Computed values

Formula & Space group & System & Functional & Remark & Result & measured \\
\hline
Mn3Au & P63/mmc & double counting: fixed, kelvin: 600 & PBEsol+DMFT at 600 K with a fixed double counting & - & DMFT magnetic-ion character of the band-edge states (lesser of the two edge values, 0 if there is no gap or a broad band defines it) 0.00 %; mean long-time local moment on manganese in dynamical mean-field theory 3.70 μ_B & - \\
LiAsF6 & R-3 & - & the RPA on formation and cohesion (on r2SCAN's orbitals) & - & atomisation energy per atom within the random phase approximation (RPA) 3.64 eV atom⁻¹ & - \\
Mn5O8 & C2/m, no. 12 & - & HSE06 & - & total magnetic moment per atom 0.00 μ_B/atom & - \\
CrV2O7 & C2/c, no. 15 & - & r2SCAN & - & ΔH_f -2.34 eV atom⁻¹ & - \\
Ti4B2C3 & P-3m1, no. 164 & non-spin-polarized & r2SCAN & - & ΔH_f -1.02 eV atom⁻¹ & - \\
Pt2VGa & P63/mmc & - & a learned potential, on a structure that the potential relaxed and DFT didn't & - & mean atomic volume of the structure optimised with a machine-learned potential and not with DFT 15.45 Å³/atom; MLFF formation energy E_form of the MLFF-optimised structure without DFT re-optimisation -0.489 eV atom⁻¹; ML-potential decomposition energy (negative if stable, structure relaxed by the potential and not by DFT) 183 meV per atom & - \\
Y2O2(CN2) & Immm & - & r2SCAN & - & shear elastic modulus 22 GPa; Young's modulus of elasticity 63 GPa & - \\
MnSnO3 & R3c & (11-23) surface & r2SCAN & - & γ_surf 1.02 J/m² & - \\
K4TiMn2As4 & I-42m & - & r2SCAN+rVV10 & - & maximum local magnetic moment 4.16 μ_B; saturation magnetic polarisation J_s 0.00 T; ferromagnetic stabilization energy relative to the lowest competing magnetic order -58.3 meV per magnetic atom & - \\
PdTa2O7 & P21/c, no. 14 & - & r2SCAN+rVV10 & - & total magnetic moment per atom 0.00 μ_B/atom & - \\
Ba2CuCoN2 & P21/c & - & r2SCAN & - & cell volume per atom 20.7 Å³/atom & - \\
ZnAl2Se4 & Fd-3m & - & DD-RSH-CAM with spin-orbit coupling & - & calculated VBM–CBM gap 2.63 eV & ZnAl2Se4 (phase not stated): band gap 3.68 eV (single crystal, 10 K, direct, A exciton series limit, E||c, excitonic reflection spectra) \\
GeTeSe & F-43m, no. 216 & - & r2SCAN+rVV10 & - & ΔH_f -0.03 eV atom⁻¹ & - \\
W3Te2 & P21/m, no. 11 & non-spin-polarized & r2SCAN+rVV10 & - & density 11.95 g/cm³; E_coh 5.79 eV atom⁻¹; Fermi-level density of states 0.412 per eV per atom & - \\
ScGa3O3 & C2/m & - & r2SCAN & - & density 5.04 g/cm³; energy relative to competing phases 57 meV per atom; E_coh 5.09 eV atom⁻¹; Fermi-level density of states 0.05 per eV per atom & - \\
YCrNbO6 & Pc & - & r2SCAN+U & - & ΔH_f -3.02 eV atom⁻¹ & - \\
Pd3TiO5 & Cmmm & - & HSE06 & - & calculated VBM–CBM gap 1.12 eV & - \\
YCo(101) & I41/amd, no. 141 & - & r2SCAN & - & γ_surf 1.48 J/m² & - \\
TaRu3B & Pm-3m & - & r2SCAN & - & cell volume per atom 13.2 Å³/atom & - \\
Sr2Pb2HoCu3O8 & P4/mmm, no. 123 & - & r2SCAN & - & ΔH_f -1.93 eV atom⁻¹ & - \\
Li7CdMn6S7Br7 & R3, no. 146 & - & r2SCAN+U+rVV10 & - & density 3.23 g/cm³; energy relative to competing phases 66 meV per atom & - \\
Rh4O3 & P-4m2 & - & r2SCAN & the magnetic order is undecided & total magnetic moment per atom 0.03 μ_B/atom & - \\
La3ZrS5 & Amm2 & no spin & r2SCAN+rVV10 & - & ΔH_f -2.33 eV atom⁻¹ & - \\
CeVO4 & C2/m & - & HSE06 & - & calculated minimum vertical gap between the valence and conduction bands 1.83 eV & CeVO4 (I41/amd): band gap 1.8 eV (powder, diffuse reflectance) \\
TaFe2C & I4/mmm, no. 139 & - & r2SCAN & - & shear elastic modulus 124 GPa; Young's modulus of elasticity 314 GPa & - \\
Pt2Se & P-1, no. 2 & non-spin-polarized & r2SCAN+rVV10 & - & cell volume per atom 17.7 Å³/atom & - \\
Cu15O12(AsO4)2 & P-1, no. 2 & - & r2SCAN & - & energy relative to competing phases 31 meV per atom & - \\
NbO(SeO3)F & P1, no. 1 & - & r2SCAN+rVV10 & - & total magnetic moment per atom 0.00 μ_B/atom & - \\
La2PdSiO6 & P2/m, no. 10 & - & r2SCAN & - & total magnetic moment per atom 0.00 μ_B/atom & - \\
CuIrO3 & Fd-3m, no. 227 & - & r2SCAN & - & total magnetic moment per atom 0.40 μ_B/atom & - \\
Mn2GeAs & P-6m2 & - & r2SCAN & - & bulk modulus B 69 GPa & - \\
ThOsSiO & P4/nmm, no. 129 & - & r2SCAN & - & total magnetic moment per atom 0.00 μ_B/atom & - \\